DFT results

We ran WC on TlNiGaF6 [P312, No. 149] and found that its calculated largest energy gap near the Fermi level is 1.688 eV and its calculated ε(lowest unoccupied) − ε(highest occupied) is 1.688 eV.

We ran hybrid DFT (HSE06) on Y substituting for Sc in ScSbTe3 [Pnma] (12.5% Y) (remark: doubtful: differences from other cells or methods may come from unequal k-meshes, smearings or other settings) and found that its calculated largest energy gap near the Fermi level is 1.141 eV and its calculated ε(lowest unoccupied) − ε(highest occupied) is 1.141 eV.

When wurtzite AlN is calculated with r²SCAN+rVV10, the calculated largest energy gap near the Fermi level is 4.883 eV and the calculated ε(lowest unoccupied) − ε(highest occupied) is 4.883 eV. When it is measured, the band gap is 6.2 eV (2H, 300 K).

We ran DFT-PBEsol on a Cd-for-K substitution in KIO3 [R3c, No. 161] (1 in 6) and found that its calculated largest energy gap near the Fermi level is 2.021 eV and its calculated ε(lowest unoccupied) − ε(highest occupied) is 0.000 eV. Measurements on undoped KIO3 (P1) find an optical gap of 4.02 eV (single crystal, 298 K, optical absorption edge).

We ran r²SCAN+rVV10 on Ti substituting for Ge in Bi2Ge3O9 [P63/m] (1 in 6) and found that its calculated largest energy gap near the Fermi level is 3.639 eV and its calculated ε(lowest unoccupied) − ε(highest occupied) is 3.639 eV.

We ran hybrid DFT (HSE06) on Sc substituting for Ba in Ba2LaTaO6 [R-3] (1 in 8) and found that its calculated largest energy gap near the Fermi level is 3.829 eV, its calculated ε(lowest unoccupied) − ε(highest occupied) is 1.256 eV, its total spin moment ms of the cell is 1 μB and its maximum atom-resolved spin moment is 0.356 μB.

We ran HSE06+SOC on wurtzite GaP [P63mc, No. 186] and found that its calculated largest energy gap near the Fermi level is 2.261 eV and its calculated ε(lowest unoccupied) − ε(highest occupied) is 2.261 eV. Experiment gives GaP (P63mc) a band gap of 2.19 eV (nanostructure, film, 10 K, photoluminescence excitation).

We ran AM05 on In4AlP2As3 [P1] and found that its calculated largest energy gap near the Fermi level is 0.340 eV and its calculated ε(lowest unoccupied) − ε(highest occupied) is 0.340 eV.

When As substituting for N in pyrite-type GeN2 [Pa-3] (12.5% As) is calculated with SCAN0, the calculated largest energy gap near the Fermi level is 2.776 eV and the calculated ε(lowest unoccupied) − ε(highest occupied) is 2.776 eV.

When PbSnS2 [P-1, No. 2] is calculated with mBEEF, the calculated largest energy gap near the Fermi level is 0.206 eV and the calculated ε(lowest unoccupied) − ε(highest occupied) is 0.206 eV. Measurements on PbSnS2 (Pnma) find an optical gap of 1.05 eV.

We ran DFT (r2SCAN) on neutral interstitial Sr in K2SrZn2S4 [C2/m, No. 12] (27-atom cell) and found that its calculated largest energy gap near the Fermi level is 1.567 eV and its calculated ε(lowest unoccupied) − ε(highest occupied) is 1.567 eV.

When a N-for-O substitution (6-fold site) in 12R-Ba4CeMn3O12 (1 in 36) is calculated with hybrid DFT (HSE06) (remark: not the ground state; doubtful), the calculated largest energy gap near the Fermi level is 2.692 eV, the calculated ε(lowest unoccupied) − ε(highest occupied) is 2.692 eV, the total spin moment ms of the cell is 26 μB and the maximum atom-resolved spin moment is 2.935 μB.